Computed values

Calculations on tetragonal Ba$_2$ZrPbO$_6$ (#123) (pressure: 8 GPa) with r2SCAN yield a calculated band gap of 2.39 eV.

With GW (G0W0 from PBEsol), we obtain for rocksalt BaS a calculated band gap of 3.55 eV. Measurements on it find an optical gap of 3.88 eV (at an unstated temperature).

With HSE06@PBE, we obtain for Mg2Zn4SSe5 (P3m1) a calculated band gap of 2.45 eV.

Calculations on Ti2Se (P-3m1) with MS2 yield a calculated band gap of 0.00 eV.

Calculations on tetragonal CdTeMoO$_6$ (#113) ((001) biaxial strain, ε = +1.2%) with HSE06@PBE (remark: doubtful: the k-points may have missed a band edge, or a crossing of bands) yield a calculated band gap of 4.70 eV. When unstrained CdTeMoO6 (tetragonal, P-421m) is measured, the band gap is 3.59 eV.

With RPBE, we obtain for Tl2Na3Ag3Se4 (Cm) (on the lattice of K2Na3Ag3Se4) a calculated band gap of 1.26 eV.

With HSE06, we obtain for Pb2HfSnO6 (P4/mmm) a calculated band gap of 3.62 eV.

With GW (G0W0 from PBEsol), we obtain for NiAs-type BaO ((0001) biaxial strain, ε = -1%) a calculated band gap of 3.71 eV. Measurements on unstrained BaO (rocksalt, Fm-3m) find a band gap of 4.0 eV.

Calculations on MgO with PBE0@PBE yield a calculated band gap of 6.92 eV. Measurements on it find a band gap of 7.8 eV (rock-salt, approximate).

Calculations on a sheet of HfMoTe4 with HSE06 yield a calculated band gap of 0.00 eV.

With LDA, we obtain for orthorhombic SiGe$_3$O$_8$ (#71) a calculated band gap of 2.00 eV.

Calculations on rhombohedral MnFeBr$_6$ (#146) ((0001) biaxial strain, ε = +2.4%) with rev-vdW-DF2 yield a calculated band gap of 0.00 eV.

Calculations on trigonal Ga$_2$AlAs$_3$ (#156) with PBE yield a calculated band gap of 0.78 eV.

With r2SCAN, we obtain for HfTa3Si4 (Pm) a calculated band gap of 0.00 eV.

With LDA, we obtain for monoclinic InGaSe$_3$ (#12) a calculated band gap of 0.00 eV.

With HSE06@PBE, we obtain for half-Heusler LiZnP (uniaxial strain ε = +0.75% along [110]) a calculated band gap of 1.90 eV. Experimentally, unstrained LiZnP (F-43m) has a band gap of 2.04 eV (optical measurement at room temperature).

With HSE06@PBE, we obtain for tetragonal BaCdAsF (#129) a calculated band gap of 1.65 eV.

With PBE, we obtain for LaAgSn2O6 (P4/mmm) (at 8 GPa) a calculated band gap of 1.59 eV.

With PBE, we obtain for rhombohedral Sn$_2$AsI (#166) (pressure: 6 GPa) a calculated band gap of 0.00 eV.

Calculations on trigonal In$_3$GaSe$_2$S$_2$ (#156) (pressure: 3 GPa) with HSE06@PBE yield a calculated band gap of 1.37 eV.

Calculations on cubic IrSn$_2$ (#225) (pressure: 2 GPa) with PW91 yield a calculated band gap of 0.00 eV. Experimentally, IrSn2 (Fm-3m) at ambient pressure has a band gap of 0 eV (a metal, no gap).

With HSE06, we obtain for La2YLuO6 (Pm) (+1.6% biaxial strain in the (100) plane, other dimensions held) a calculated band gap of 5.41 eV.

With revPBE, we obtain for a freestanding sheet of W$_3$S$_4$Se$_2$ a calculated band gap of 1.75 eV.

Calculations on ZnNaHCl2 (Pmmm) (at 20 GPa) with HSE06@PBE yield a calculated band gap of 3.38 eV.

With r2SCAN, we obtain for hexagonal Ni$_8$SiGe$_3$ (#187) (pressure: 8 GPa) a calculated band gap of 0.00 eV.

Calculations on monoclinic TaW$_3$Ag (#8) (uniaxially strained by +2% along [001], zero transverse strain) with r2SCAN yield a calculated band gap of 0.00 eV.

Calculations on orthorhombic CrAs (#62) ((100) biaxial strain, ε = -2.4%) with PBE yield a calculated band gap of 0.00 eV. Experimentally, unstrained CrAs (MnP type, Pnma) has a band gap of 0 eV (a metal, no gap).

Calculations on monoclinic Ga$_5$AlNAs$_5$ (#6) with HSEsol (remark: doubtful: the step to a band edge, which was taken from another method's bands, may not hold here) yield a calculated band gap of 0.00 eV.

With PBEsol, we obtain for Li2NiCo3O8 (R3m) a calculated band gap of 0.00 eV.

Calculations on trigonal WMo$_5$N$_6$ (#164) with r2SCAN yield a calculated band gap of 0.00 eV.

Calculations on tetragonal Ge$_3$HfSn$_2$O$_9$ (#99) (in the Ge$_3$HfTi$_2$O$_9$ lattice) with HSE06 yield a calculated band gap of 2.57 eV.

Calculations on orthorhombic SnGeO$_2$ (#31) with PBE yield a calculated band gap of 1.35 eV.